First-principles data

## Ga4Zn3Sr2Si (#115), +1.6% biaxial strain in the (001) plane
r²SCAN results
volume per atom: 20.5 A^3/atom

## Nb3Au (Pm-3n), +1.5% biaxial strain in the (111) plane
MACE-MPA-0 (machine-learned potential) results
volume per atom: 18.1 A^3/atom
experimental value: unstrained Nb3Au (Pm-3n): volume 17.66 Å³/atom (diffraction)

## AlCr (#227), +1.5% biaxial strain in the (110) plane
r²SCAN results
volume per atom: 14.1 A^3/atom

## WSbBi (#139), +1.6% uniaxial strain along [001]
r²SCAN+rVV10 results
volume per atom: 26.0 A^3/atom

## PbP2O6F2 (P-3)
r²SCAN+D3(BJ) results
volume per atom: 13.7 A^3/atom

## Sc2NiS4 (#227)
PET-OMat-S (machine-learned potential) results
remark: not the ground state
volume per atom: 20.1 A^3/atom

## NaAlSiS4 (I-4)
MS0 results
volume per atom: 23.6 A^3/atom

## ordered In0.5Al0.5P0.5As0.5 (#156)
WC results
volume per atom: 24.1 A^3/atom